DFT results

Calculations on orthorhombic ordered Na₀.₂₅Li₀.₇₅H in #47 (-0.75% (100) biaxial strain) with mBJ (remark: doubtful) yield a hole mass (harmonic mean over directions) of 1.125 m_e.

With MACE-MPA-0 (machine-learned potential), we obtain for tetragonal CaPbSn₂O₆ in #123 an elastic constant C44 of 71.85 GPa, a Poisson's ratio (Hill average) of 0.270, a longitudinal speed of sound in a polycrystal of 6.030 km/s, a transverse speed of sound in a polycrystal of 3.387 km/s and an elastic Debye temperature of 469.4 K.

With PW91, we obtain for Hf3ZrN2 in Amm2 (at 10 GPa) a density of states within about 0.2 eV of the Fermi level of 0.436 states/eV per atom.

Calculations on monoclinic YGaSc₂Al₂N₆ in #5 with PET-OMat-S+D3(BJ) (machine-learned potential) yield a volume of 11 Å³/atom.

With GGA-PBE, we obtain for rhombohedral MnZnTe₂ in #166 a density of states within about 0.2 eV of the Fermi level of 0.496 states/eV per atom, a mean Fermi velocity of 4.982 10⁵ m/s, a spin polarisation near the Fermi level of -0.69 % and a largest spin moment on one atom of 3.690 μB.

With SevenNet-l3i5 (machine-learned potential), we obtain for GeSi3 in Cm (+0.5% uniaxial strain along [100]) an energy relative to the unstrained cell of 0.195 meV/atom and a uniaxial stress, positive in tension of 0.582 GPa.

With r2SCAN+rVV10, we obtain for trigonal W₂MoReSe₈ in #156 (pressure: 8 GPa) a density of states within about 0.4 eV of the Fermi level of 0.209 states/eV per atom, a spin polarisation near the Fermi level of 24.21 % and a largest spin moment on one atom of 0.473 μB.

With PET-OMat-S (machine-learned potential), we obtain for TaVSe5 in I4mm (remark: without LO-TO splitting) a top optical phonon of 277 cm-1.

With GGA-PBEsol, we obtain for HfTi2N3 in C2/m (+3% biaxial strain in the (001) plane, other dimensions held) a density of states within about 0.4 eV of the Fermi level of 0.412 states/eV per atom, an energy relative to the unstrained cell of 34.62 meV/atom and a mean in-plane stress, positive in tension of 17.36 GPa.

With GGA-PBE, we obtain for hexagonal Nb₇Fe₆C₈ in #175 a net moment of 0.3 μB/atom.

With GGA-PBE, we obtain for tetragonal zinc silicate (Zn₂SiO₄) in #122 (-1.5% (001) biaxial strain) an energy relative to the unstrained cell of 2.370 meV/atom and a mean in-plane stress, positive in tension of -1.956 GPa.

With DFT-LDA, we obtain for tetragonal ordered Sn₀.₅Ge₀.₂₅Si₀.₂₅ in #115 a lowest optical phonon at the zone centre (negative if imaginary) of 56.00 cm⁻¹.

Experimentally, LiTaO3 (R3c) has a volume of 10.56 Å³/atom (diffraction). With GGA-PBEsol, we obtain for LiTaO3 in Cmcm a volume of 14 Å³/atom.

Calculations on ScIn3O6 in R3 (+3% biaxial strain in the (0001) plane) with PBE0 yield a calculated band gap of 4.0 eV.

Calculations on monoclinic ScIn₄GaN₆ in #12 (-2.4% (001) biaxial strain) with MACE-MPA-0 (machine-learned potential) yield a volume of 12 Å³/atom.

Calculations on orthorhombic ordered Si₀.₅Ge₀.₅ in #51 with GFN1-xTB (tight binding) yield a lowest optical phonon at the zone centre (negative if imaginary) of 83.38 cm⁻¹.

With GGA-PBE, we obtain for monoclinic MgCu₂TiO₄ in #12 (+3% (100) biaxial strain) a lattice constant a of 11.49 Å, a lattice constant b of 3.153 Å, a lattice constant c of 5.491 Å, a density of 4.462 g/cm³, a mean distance to the nearest neighbour of 1.893 Å and a shortest distance from O to its first shell of neighbours of 1.842 Å.

Calculations on tetragonal Rb₂Ge₂H₅Br in #123 with r²SCAN (remark: doubtful) yield a density of states within about 0.2 eV of the Fermi level of 0.049 states/eV per atom.

Calculations on tetragonal Fe₂PtPd in #123 with r²SCAN yield a net moment of 1.7 μB/atom.

With r²SCAN, we obtain for Ti5Se4 in I4/m (+1.5% biaxial strain in the (001) plane) a volume of 19 Å³/atom.

Calculations on monoclinic ordered CoGe₀.₅Si₀.₅ in #4 (+2.25% [010]/[001] shear strain) with rSCAN yield a calculated band gap of 0.0 eV.

Calculations on ScGaN2 in P3m1 with GW (G0W0 from PBE) yield a calculated smallest direct gap of 3.188 eV.

Calculations on TiTaSi4 in F222 (-1.6% uniaxial strain along [100]) with GGA-PBE yield a density of states within about 0.2 eV of the Fermi level of 0.274 states/eV per atom, an energy relative to the unstrained cell of 4.224 meV/atom and a uniaxial stress, positive in tension of -5.673 GPa.

Calculations on TiV3O8 in P2/m (-2.25% biaxial strain in the (001) plane) with CHGNet 0.3.0 (machine-learned potential) yield a volume of 10 Å³/atom.

With GGA-PBEsol, we obtain for hexagonal tricopper silicide (Cu₃Si) in #187 a density of 7.639 g/cm³, a mean distance to the nearest neighbour of 2.504 Å, a lattice constant a of 2.612 Å, a lattice constant c of 8.046 Å and a mean distance from the Si site to its 12 nearest neighbours of 2.553 Å.

With r²SCAN, we obtain for monoclinic ZrSn₂PtSe₈ in #12 a calculated band gap of 0.4 eV.

With r²SCAN, we obtain for monoclinic CdSnO₂ in #11 (pressure: 8 GPa) a volume of 15 Å³/atom.

With rSCAN, we obtain for Hf3N2O3 in Cmcm (remark: doubtful: the result may have an error that comes from the set-up or the analysis) a mean electron mass of 1.29 m_e.

With optB88-vdW, we obtain for monoclinic Ta₂NbMoC₄ in #8 (+2.4% (001) biaxial strain, out-of-plane dimension fixed) a density of states within about 0.2 eV of the Fermi level of 0.314 states/eV per atom.

With GGA-PBEsol, we obtain for t-zirconia (pressure: 2.5 GPa) (remark: doubtful) a hole mass (harmonic mean over directions) of 1.622 m_e.

Calculations on trigonal NbW₃S₇Se in #156 with DFT-LDA (remark: doubtful: it includes the strain energy of another functional's geometry) yield an energy of formation of -1.0 eV/atom.

With GGA-PBE, we obtain for NiAs-type manganese antimonide in #194 (-2% (0001) biaxial strain) a calculated band gap of 0.0 eV.